First-principles data

* ZnBe2Te3 (Cc, #9): Boltzmann equation in r2SCAN coherence fraction κ_C/(κ_P + κ_C) at 300 K from r2SCAN BTE calculations 0.59 %, max-to-min anisotropy ratio of the phonon thermal conductivity at 300 K from r²SCAN BTE calculations 1.16, lattice thermal conductivity along the least conductive direction at 300 K (r2SCAN) 16.0 W/mK, r2SCAN BTE mode-averaged phonon linewidth normalized by frequency at 300 K 0.53 %, Tr(κ_L)/3 at 300 K from DFT (r2SCAN) and the Boltzmann transport equation 17.45 W/mK
* CuPdS2 (Pmna, #53): Boltzmann equation in r2SCAN coherence fraction κ_C/(κ_P + κ_C) at 300 K from r2SCAN BTE calculations 1.03 %, r2SCAN BTE mode-averaged phonon linewidth normalized by frequency at 300 K 0.83 %
* chalcopyrite MgSiAs2: Boltzmann equation in r2SCAN coherence fraction κ_C/(κ_P + κ_C) at 300 K from r2SCAN BTE calculations 0.59 %, max-to-min anisotropy ratio of the phonon thermal conductivity at 300 K from r²SCAN BTE calculations 1.01, smallest principal value of the lattice thermal conductivity tensor at 300 K from the Boltzmann transport equation with r²SCAN 21.06 W/mK, r2SCAN BTE mode-averaged phonon linewidth normalized by frequency at 300 K 0.53 %, Tr(κ_L)/3 at 300 K from DFT (r2SCAN) and the Boltzmann transport equation 21.16 W/mK
* Zr3GeO8 (P-43m, #215): Boltzmann equation in r2SCAN coherence fraction κ_C/(κ_P + κ_C) at 300 K from r2SCAN BTE calculations 5.48 %, max-to-min anisotropy ratio of the phonon thermal conductivity at 300 K from r²SCAN BTE calculations 1.00, smallest principal value of the lattice thermal conductivity tensor at 300 K from the Boltzmann transport equation with r²SCAN 7.65 W/mK, r2SCAN BTE mode-averaged phonon linewidth normalized by frequency at 300 K 1.66 %, Tr(κ_L)/3 at 300 K from DFT (r2SCAN) and the Boltzmann transport equation 7.65 W/mK, mean phonon thermal conductivity κ_ph at 300 K and 20 nm grain size calculated with the r2SCAN functional 3.67 W/mK
* NaMo3Se3 (P6_3/m, #176): Boltzmann equation in r2SCAN+rVV10 coherence fraction κ_C/(κ_P + κ_C) at 300 K from r2SCAN BTE calculations 2.84 %, r2SCAN BTE mode-averaged phonon linewidth normalized by frequency at 300 K 2.60 %
* LiCdBO3 (P-1, #2): Boltzmann equation in r2SCAN coherence fraction κ_C/(κ_P + κ_C) at 300 K from r2SCAN BTE calculations 4.10 %, max-to-min anisotropy ratio of the phonon thermal conductivity at 300 K from r²SCAN BTE calculations 1.77, smallest principal value of the lattice thermal conductivity tensor at 300 K from the Boltzmann transport equation with r²SCAN 4.37 W/mK, r2SCAN BTE mode-averaged phonon linewidth normalized by frequency at 300 K 2.61 %, Tr(κ_L)/3 (r2SCAN, T = 300 K) 6.1 W/mK
* ordered CdTe0.5S0.5 (R3m, #160): Boltzmann equation in r2SCAN+rVV10 coherence fraction κ_C/(κ_P + κ_C) at 300 K from r2SCAN BTE calculations 2.00 %, max-to-min anisotropy ratio of the phonon thermal conductivity at 300 K from r²SCAN BTE calculations 1.15, smallest principal value of the lattice thermal conductivity tensor at 300 K from the Boltzmann transport equation with r²SCAN 3.22 W/mK, r2SCAN BTE mode-averaged phonon linewidth normalized by frequency at 300 K 2.40 %, Tr(κ_L)/3 at 300 K from DFT (r2SCAN) and the Boltzmann transport equation 3.55 W/mK
* Sr4Ta2O9 (P-3c1, #165): Boltzmann equation in r2SCAN coherence fraction κ_C/(κ_P + κ_C) at 300 K from r2SCAN BTE calculations 24.57 %, max-to-min anisotropy ratio of the phonon thermal conductivity at 300 K from r²SCAN BTE calculations 1.22, lattice thermal conductivity along the least conductive direction at 300 K (r2SCAN) 1.69 W/mK, r2SCAN BTE mode-averaged phonon linewidth normalized by frequency at 300 K 3.91 %, Tr(κ_L)/3 at 300 K from DFT (r2SCAN) and the Boltzmann transport equation 1.82 W/mK
* ordered Ga0.5Al0.5N (P3m1, #156): Boltzmann equation in r2SCAN coherence fraction κ_C/(κ_P + κ_C) at 300 K from r2SCAN BTE calculations 0.00 %, max-to-min anisotropy ratio of the phonon thermal conductivity at 300 K from r²SCAN BTE calculations 1.60, smallest principal value of the lattice thermal conductivity tensor at 300 K from the Boltzmann transport equation with r²SCAN 132.81 W/mK, mean phonon Γ/ω (r2SCAN, 300 K) 0.3 %, Tr(κ_L)/3 at 300 K from DFT (r2SCAN) and the Boltzmann transport equation 186.23 W/mK
* SrCu2O2 (I4_1/amd, #141): Boltzmann equation in r2SCAN coherence fraction κ_C/(κ_P + κ_C) at 300 K from r2SCAN BTE calculations 13.31 %, max-to-min anisotropy ratio of the phonon thermal conductivity at 300 K from r²SCAN BTE calculations 1.09, lattice thermal conductivity along the least conductive direction at 300 K (r2SCAN) 2.45 W/mK, r2SCAN BTE mode-averaged phonon linewidth normalized by frequency at 300 K 5.58 %, Tr(κ_L)/3 at 300 K from DFT (r2SCAN) and the Boltzmann transport equation 2.52 W/mK
* CdZn2Te3 (Cc, #9): Boltzmann equation in r2SCAN coherence fraction κ_C/(κ_P + κ_C) at 300 K from r2SCAN BTE calculations 1.95 %, max-to-min anisotropy ratio of the phonon thermal conductivity at 300 K from r²SCAN BTE calculations 1.13, smallest principal value of the lattice thermal conductivity tensor at 300 K from the Boltzmann transport equation with r²SCAN 5.60 W/mK, r2SCAN BTE mode-averaged phonon linewidth normalized by frequency at 300 K 1.18 %, Tr(κ_L)/3 (r2SCAN, T = 300 K) 5.95 W/mK
* AlAsO3 (R-3, #148): Boltzmann equation in r2SCAN+D4 coherence fraction κ_C/(κ_P + κ_C) at 300 K from r2SCAN BTE calculations 0.82 %, Tr(κ_L)/3 at 300 K from DFT (r2SCAN) and the Boltzmann transport equation 40.03 W/mK, mean relative phonon linewidth at 300 K (dispersion-corrected r2SCAN) 0.9 %
* BaCuScTe3 (Cmcm, #63): Boltzmann equation in r2SCAN+rVV10 coherence fraction κ_C/(κ_P + κ_C) at 300 K from r2SCAN BTE calculations 7.33 %, max-to-min anisotropy ratio of the phonon thermal conductivity at 300 K from r²SCAN BTE calculations 2.40, smallest principal value of the lattice thermal conductivity tensor at 300 K from the Boltzmann transport equation with r²SCAN 1.21 W/mK, r2SCAN BTE mode-averaged phonon linewidth normalized by frequency at 300 K 2.67 %, Tr(κ_L)/3 at 300 K from DFT (r2SCAN) and the Boltzmann transport equation 1.93 W/mK
* AlN: Boltzmann equation in r2SCAN coherence fraction κ_C/(κ_P + κ_C) at 300 K from r2SCAN BTE calculations 0.03 %, max-to-min anisotropy ratio of the phonon thermal conductivity at 300 K from r²SCAN BTE calculations 1.12, smallest principal value of the lattice thermal conductivity tensor at 300 K from the Boltzmann transport equation with r²SCAN 311.57 W/mK, r2SCAN BTE mode-averaged phonon linewidth normalized by frequency at 300 K 0.19 %, Tr(κ_L)/3 (r2SCAN, T = 300 K) 336.94 W/mK; vs experiment: thermal conductivity 285 W/(m K) (295 K)
* LaIn3S6 (P2_1/m, #11): Boltzmann equation in r2SCAN+rVV10 coherence fraction κ_C/(κ_P + κ_C) at 300 K from r2SCAN BTE calculations 18.28 %, max-to-min anisotropy ratio of the phonon thermal conductivity at 300 K from r²SCAN BTE calculations 1.99, smallest principal value of the lattice thermal conductivity tensor at 300 K from the Boltzmann transport equation with r²SCAN 1.06 W/mK, r2SCAN BTE mode-averaged phonon linewidth normalized by frequency at 300 K 3.65 %, Tr(κ_L)/3 at 300 K from DFT (r2SCAN) and the Boltzmann transport equation 1.55 W/mK
* lakargiite (CaZrO3): Boltzmann equation in r2SCAN coherence fraction κ_C/(κ_P + κ_C) at 300 K from r2SCAN BTE calculations 15.44 %, max-to-min anisotropy ratio of the phonon thermal conductivity at 300 K from r²SCAN BTE calculations 1.17, smallest principal value of the lattice thermal conductivity tensor at 300 K from the Boltzmann transport equation with r²SCAN 3.96 W/mK, r2SCAN BTE mode-averaged phonon linewidth normalized by frequency at 300 K 2.85 %, Tr(κ_L)/3 (r2SCAN, T = 300 K) 4.34 W/mK; vs experiment: thermal conductivity 4.6 W/(m K) (commercial dielectric ceramic grade)